DFT results

- NbTa4HfC6 (P3m1): HSE12s calculated bandgap energy 0.00 eV
- beta-tin telluride, -0.75% uniaxial strain along [001]: DFT-LDA V/N 30.7 Å³/atom [expt.: unstrained SnTe (Fm-3m): volume = 31.11 Å³/atom (diffraction)]
- PbZnAg2Te4 (I-42m), at 1 GPa: r²SCAN calculated bandgap energy 0.00 eV
- HfSe (P6_3/mmc): GGA-PBEsol lowest q = 0 optical phonon frequency ν_opt (minus sign if imaginary) 116.4 1/cm
- Cd2SiTe4 (I-42m), on the lattice of Mg2SiTe4: revM11 calculated bandgap energy 6.35 eV
- Pt3SSe2Te3 (P3m1), +1% uniaxial strain along [1-100]: r²SCAN+D3(BJ) V/N 22.3 Å³/atom
- BaZnGe (P63/mmc): HISS V/N 27.7 Å³/atom [expt.: volume = 27.68 Å³/atom (diffraction)]
- Al4AsS3 (I4/mmm), +3.6% uniaxial strain along [001]: CHGNet 0.3.0 (machine-learned potential) (remark: without LO-TO splitting) ω_max(Γ) 277 1/cm
- AgNaSe (F-43m): HSE crystal density 4.999 g/cm^3, nearest-neighbor distance averaged over all atoms 2.829 Å, unit-cell parameter a 6.533 Å, average of the 4 shortest interatomic distances from the Ag site 2.829 Å
- Ba3TiS4O (R3m): HSE V/N 29.6 Å³/atom
- Co3AlGe2 (P6/mmm): GGA-PBEsol (remark: without LO-TO splitting) ω_max(Γ) 350 1/cm
- SnIn2AgSr (I4mm): GGA-PBEsol elastic modulus C33 101.4 GPa, elastic modulus C44 24.45 GPa, directionally averaged bare plasma frequency 4.174 eV, ω_p (basal plane) 4.884 eV, Drude plasma energy ħω_p along the c axis 2.133 eV, product of resistivity and electron mean free path, averaged over directions 27.12 10⁻¹⁶ Ω m²
- TiHf2Te6 (R-3): r²SCAN+rVV10 (remark: without LO-TO splitting) ω_max(Γ) 218 1/cm
- InAsS (P2_1/m): BEEF-vdW bulk modulus B 27 GPa
- MoGeP (P4/nmm): HISS calculated bandgap energy 0.00 eV
- WTiB2 (Amm2): HSE V/N 10.1 Å³/atom
- Y2AgP2O (C2/m): GGA-PBEsol V/N 17.9 Å³/atom
- SnTaV2 (Cmcm): r²SCAN formation enthalpy -0.11 eV atom⁻¹
- MgLiVO4 (Cmcm), at 5 GPa: HSE calculated direct band gap 5.355 eV [expt.: MgLiVO4 (Cmcm) at ambient pressure: band gap = 3.43 eV (powder, UV-Vis diffuse reflectance)]
- ZnSr4S5 (I4/mmm): GGA-PBEsol calculated direct band gap 1.747 eV
- Ga2In2PAs3 (P3m1), at 2 GPa: HSE12s calculated bandgap energy 0.73 eV
- zinc tin phosphide (ZnSnP2) (P-4m2), +2% biaxial strain in the (001) plane: vdW-DF3-opt1 strain energy E_s 5.873 meV atom⁻¹, half-trace of the in-plane stress tensor (compression negative) 2.070 GPa
- RhLiRb2F6 (Fm-3m): HSE crystal density 4.604 g/cm^3, nearest-neighbor distance averaged over all atoms 2.193 Å, unit-cell parameter a 8.289 Å, average of the 6 shortest interatomic distances from the Li site 2.157 Å
- Cs2KLaI6 (Fm-3m): HSE (remark: doubtful) directionally averaged hole effective mass (harmonic mean) 1.405 m_e
- Cu2SrBaS2F2 (P4mm), +2.4% shear strain between [110] and [001]: BEEF-vdW calculated direct band gap 1.682 eV
- Co2NiSi3P6 (C2), -1.2% biaxial strain in the (010) plane: SevenNet-0 (machine-learned potential) (remark: doubtful: it relaxed to a cell whose proportions differ from the given one's by over 8%) strain energy E_s 1.734 meV atom⁻¹, half-trace of the in-plane stress tensor (compression negative) -1.381 GPa
- Mo2NbTa3 (P4/mmm): optB88-vdW V/N 17.3 Å³/atom
- ZnBaTe2O7 (Ama2), -1% biaxial strain in the (001) plane: HSE (remark: without LO-TO splitting) ω_max(Γ) 820 1/cm
- In2Sc3YN6 (P3m1), +4.5% biaxial strain in the (10-10) plane: r²SCAN-L calculated direct band gap 1.093 eV
- Mg2SrF6 (P-31m): vdW-DF3-opt2 lowest q = 0 optical phonon frequency ν_opt (minus sign if imaginary) 104.6 1/cm
- Cd5Se3Te2 (Imm2): SevenNet-0+D3(BJ) (machine-learned potential) (remark: without LO-TO splitting) ω_max(Γ) 180 1/cm
- CaFe2Si2N (I4/mmm): HSE net spin moment 0.68 Bohr magnetons per atom